formula  space group  theory  remark  result  experiment
H$_{3}$PO$_{4}$  P2$_{1}$/c, #14  revPBE+D3  -  cell volume per atom 10.1 Å^3/atom  volume = 10.06 Å³/atom (295 K, diffraction)
Au$_{3}$Ba$_{4}$Ge$_{20}$  Pm$\bar{3}$n, #223  PBE+D3  -  a-axis lattice constant 10.830 Å  a = 10.799 Å (diffraction)
HoN  Fm-3m  BLYP  4f levels left out  calculated smallest direct gap 0.67 eV  HoN (Fm-3m): smallest direct gap = 1.48 eV (film, optical spectroscopy)
grossite Al$_{4}$CaO$_{7}$  -  HSE06+D3  -  calculated E$_{gap}$ 5.97 eV  -
cubic TiBaO$_{3}$  Pm$\bar{3}$m, #221  B3LYP  -  second-order elastic constant C$_{33}$ 293 GPa; second-order elastic constant C$_{44}$ 132 GPa; second-order elastic constant C$_{66}$ 132 GPa  C44 = 119 GPa (cubic)
ErSi2  P6/mmm  OFR2  -  E$_{f}$ -0.50 eV per atom  -
rock-salt EuS  Fm-3m  vdW-DF2  -  a-axis lattice constant 6.018 Å  a = 5.97 Å (NaCl type, 298 K)
CsCl-type TlCl  -  vdW-DF3-opt2  -  bulk modulus B$_{0}$ 29 GPa  bulk modulus = 23.63 GPa (CsCl type, single crystal, 298 K, adiabatic, ultrasonic pulse)